We ran rigid-ion Morse (force field) on BaAl4O7 (space group #15) and found that its bulk modulus is 91 GPa.
We ran DFT (PBEsol) on Hf2AlO (space group #194) and found that its bulk modulus is 160 GPa.
When Rb2LiPF6 (space group #225) is calculated with DFT (PBEsol), the bulk modulus is 44 GPa.
We ran EAM (force field) on MoAg (space group #221) and found that its bulk modulus is 218 GPa.
We ran SevenNet-l3i5+D3(BJ) (machine-learned potential) on TiSHBr (space group #160) and found that its bulk modulus is 55 GPa.
Experimentally, Ta (Im-3m) has a bulk modulus of 200 GPa. When bcc tantalum metal is calculated with DFT (r2SCAN), the bulk modulus is 201 GPa.
We ran DFT (PBEsol) on TaWNb2Si4As4 (space group #107) (using the TaWNb2Si4P4 cell parameters) and found that its bulk modulus is 234 GPa.
When Ba4As2S (space group #227) (using the Ba4P2S cell parameters) is calculated with DFT (r2SCAN), the bulk modulus is 33 GPa.
When Zn4GaAlO7 (space group #194) is calculated with MACE-MPA-0 (machine-learned potential), the bulk modulus is 154 GPa.
When Hg3Zn3SSe5 (space group #156) (using the Hg3Cd3SSe5 cell parameters) is calculated with DFT (PBEsol), the bulk modulus is 33 GPa.
We ran DFT (r2SCAN) on Ti2TaMoCu2 (space group P4mm) and found that its bulk modulus is 169 GPa.
We ran DFT (PBEsol) on BaCdBiBr (space group P4/nmm) and found that its bulk modulus is 30 GPa.
We ran DFT (PBEsol) on ScFeC2 (space group P4/nmm) and found that its bulk modulus is 211 GPa.
When EuNi2In2 (space group C2/m) is calculated with PET-OMat-S (machine-learned potential), the bulk modulus is 62 GPa.
When Li3SbTe4 (space group Cmmm) is calculated with PET-MAD-S 1.6 (machine-learned potential), the bulk modulus is 36 GPa.
When Nb3Ta2Mo2 (space group #166) is calculated with PET-OMAD-S (machine-learned potential), the bulk modulus is 183 GPa.
We ran DFT (PBEsol) on As3N5 (space group C2/c) and found that its bulk modulus is 86 GPa.
When Mg4Ta2O9 (space group P321) is calculated with SevenNet-l3i5 (machine-learned potential), the bulk modulus is 92 GPa.
When MoRu5 (space group #65) is calculated with DFT (PBEsol), the bulk modulus is 330 GPa.
When KBiZr2O6 (space group #146) is calculated with hybrid DFT (HSE06), the bulk modulus is 92 GPa.
When Mn3Ir (space group #223) is calculated with MACE-MPA-0 (machine-learned potential) (remark: not the ground state), the bulk modulus is 184 GPa.
We ran PET-OMAD-S (machine-learned potential) on RbAlBiH (space group #160) and found that its bulk modulus is 23 GPa.
When LaSrZn2Sn2 (space group P-3m1) is calculated with PET-OMat-S (machine-learned potential), the bulk modulus is 43 GPa.
When Ta3WTi2C6 (space group #164) is calculated with DFT (PBEsol), the bulk modulus is 322 GPa.